{"compound": "La2CaSi2", "space_group": "P4/mbm", "system": "point defect Ga_Si, 1/12 substitution", "method": "HSE06 hybrid DFT", "ΔE_sub [eV]": 0.6}
{"compound": "Sn3Pd2", "space_group": "P63/mmc", "method": "r2SCAN meta-GGA", "formation energy [eV atom⁻¹]": -0.4}
{"compound": "TlSe-type In0.5Ga0.5Se", "space_group": "I4/mcm", "system": "point defect Cd_Ga, 1/8 substitution", "method": "DFT (PBEsol)", "mean density of states in a window of roughly ±0.4 eV centred on EF [states/eV per atom]": 0.212}
{"compound": "AlZnCa4", "space_group": "P4/mmm", "system": "(1 1 0) surface, t_film = 5.2 Å", "method": "WC", "electron work function [eV]": 2.8}
{"compound": "BaSi2-type BaGe2", "system": "point defect La_Ba (9-fold site), 1/16 substitution", "method": "r2SCAN+D3(BJ)", "ΔE_sub [eV]": 0.4}
{"compound": "MnIr4", "space_group": "I4/m", "system": "(001) surface, 7.6 Å film", "method": "r2SCAN meta-GGA", "remark": "not the ground state", "mean density of states in a window of roughly ±0.2 eV centred on EF [states/eV per atom]": 1.035, "near-EF spin polarization [%]": 14.97, "highest spin magnetic moment among all atomic sites [μB]": 4.278}
{"compound": "hexagonal LiO", "space_group": "P63/mmc", "system": "point defect Au_Li (site 2 of 2), 25% Au doping", "method": "HSE06 hybrid DFT", "cell length c [Å]": 8.941, "average bond length at the dopant site (6 nearest neighbors) [Å]": 2.330, "ΔV/V (per-atom volumes) [%]": 27.18}
{"compound": "MgSeO3", "space_group": "Pnma", "system": "point defect P_O (site 2 of 2), 1/24 substitution", "method": "r2SCAN meta-GGA", "length of lattice vector a [Å]": 6.039, "b [Å]": 7.714, "cell length c [Å]": 5.072, "d_avg (doped site to nearest atom) [Å]": 2.183, "ΔV/V (per-atom volumes) [%]": 4.471}
{"compound": "Y2PdGe", "space_group": "Amm2", "system": "(010) surface, 5.8 Å film", "method": "r2SCAN meta-GGA", "mean density of states in a window of roughly ±0.2 eV centred on EF [states/eV per atom]": 0.961}
{"compound": "MoWS2Se2", "space_group": "C2/m", "system": "isolated sheet, layer count 3", "method": "HSE06+D3", "theoretical energy gap [eV]": 1.7, "experimental value": "MoWS2Se2 (alloy, P63/mmc): optical gap 1.74 eV (nanostructure, UV-Vis absorbance)"}
{"compound": "CuCs5As2", "space_group": "R-3m", "method": "DFT (PBEsol)", "theoretical energy gap [eV]": 0.8}
{"compound": "BeCN2", "space_group": "I-4m2", "method": "DFT (PBEsol)", "bulk modulus B0 [GPa]": 122}
{"compound": "half-Heusler CuMgSb", "method": "PET-OMat-S (machine-learned potential)", "mean atomic volume [Å³ per atom]": 20, "experimental value": "volume 19.55 Å³/atom (diffraction)"}
{"compound": "SnGe3Si12", "space_group": "Cm", "system": "neutral Si vacancy (site 3 of 12), 48-atom cell, from the pure elements", "method": "DFT (PBEsol)", "remark": "doubtful", "formation energy [eV]": 3.0}
{"compound": "Ag3IrY4", "space_group": "P4/mmm", "system": "(1 1 0) surface, t_film = 12.4 Å", "method": "HSE06 hybrid DFT", "remark": "doubtful: it includes the strain energy of another functional's geometry", "surface formation energy [J m⁻²]": 1.0}
{"compound": "CuIr2La2", "space_group": "C2/m", "system": "neutral point defect V_Cu, 30-site supercell, all Δμ = 0 relative to the elemental phases", "method": "PET-OMAD-S (machine-learned potential)", "formation energy [eV]": 1.2}
{"compound": "AuPt3Sr2Si4", "space_group": "P-4m2", "system": "point defect Ga_Au, 1/4 substitution", "method": "r2SCAN+rVV10", "ΔE_sub [eV]": 0.0}
{"compound": "ordered SnS1.2Se0.8", "space_group": "P3m1", "system": "neutral point defect S_Se (site 2 of 4), 45-atom supercell", "method": "rVV10", "theoretical width of the largest electronic gap close to EF [eV]": 0.480, "theoretical highest occupied to lowest unoccupied eigenvalue gap [eV]": 0.480, "experimental value": "undoped SnS1.2Se0.8 (alloy, P-3m1): optical gap 1.71 eV (300 K, piezoreflectance)"}
{"compound": "InAgMg2Te4", "space_group": "I-42m", "system": "point defect Cd_In, 1/5 substitution", "method": "r2SCAN meta-GGA", "ΔE_sub [eV]": 0.9}
{"compound": "Y2Mg", "space_group": "P4/mmm", "system": "(1 1 0) surface, t_film = 7.8 Å", "method": "r2SCAN meta-GGA", "mean density of states in a window of roughly ±0.2 eV centred on EF [states/eV per atom]": 1.553}
{"compound": "Cu4SnSb", "space_group": "F-43m", "system": "neutral Sb-on-Cu antisite, 24-atom cell", "method": "DFT (PBEsol)", "mean density of states in a window of roughly ±0.4 eV centred on EF [states/eV per atom]": 0.352}
{"compound": "InCdCsP2", "space_group": "C2/m", "system": "(1 0 0) surface, t_film = 6.8 Å", "method": "r2SCAN meta-GGA", "surface formation energy [J m⁻²]": 0.3}
{"compound": "Rb2Cs2OBr2", "space_group": "I4/mmm", "system": "neutral point defect V_Br, 35-site supercell, all Δμ = 0 relative to the elemental phases", "method": "r2SCAN+D3(BJ)-ATM", "remark": "doubtful: it includes the strain energy of another functional's geometry", "formation energy [eV]": 4.6}
{"compound": "cubic perovskite TiSrO3", "system": "point defect Br_O, 1/24 substitution", "method": "r2SCAN meta-GGA", "ΔE_sub [eV]": 6.1}
{"compound": "VTi2B2", "space_group": "P4/mbm", "system": "neutral point defect Ti_V, 30-site supercell, all Δμ = 0 relative to the elemental phases", "method": "OFR2", "remark": "doubtful: it includes the strain energy of another functional's geometry", "formation energy [eV]": 0.3}
{"compound": "Be2HgZnS4", "space_group": "Cm", "system": "(010) surface, 3.7 Å film", "method": "DFT (PBEsol)", "EA [eV]": 3.5}
{"compound": "Sn2Pb4Se5Te", "space_group": "P3m1", "system": "neutral point defect Se_Sn (site 2 of 2), 36-site supercell, all Δμ = 0 relative to the elemental phases", "method": "DFT (PBEsol)", "formation energy [eV]": 1.8}
{"compound": "Cd3MgSTe3", "space_group": "R3m", "system": "(11-20) surface, t_film = 6.7 Å", "method": "HSE06 hybrid DFT", "avg. NN distance rNN [Å]": 2.667, "height difference between the highest and lowest nuclei in the film [Å]": 5.032, "minimum interatomic distance [Å]": 2.467}
{"compound": "4H-ZnS", "space_group": "P63mc", "system": "W substituting for Zn (site 1 of 2), 1 in 16", "method": "MACE-MPA-0 (machine-learned potential)", "ΔE_sub [eV]": 4.1}
{"compound": "La2Cl5At", "space_group": "Pm", "system": "neutral point defect Cl_At, 32-atom supercell", "method": "r2SCAN meta-GGA", "theoretical width of the largest electronic gap close to EF [eV]": 3.048, "theoretical highest occupied to lowest unoccupied eigenvalue gap [eV]": 3.048}
{"compound": "AlTaTi", "space_group": "P63/mmc", "system": "(10-10) surface, t_film = 11.8 Å", "method": "DFT (PBEsol)", "electron work function [eV]": 4.0}
{"compound": "MoWZrS6", "space_group": "Cm", "system": "isolated sheet, layer count 2", "method": "DFT-LDA", "ionization potential (IP) [eV]": 6.3}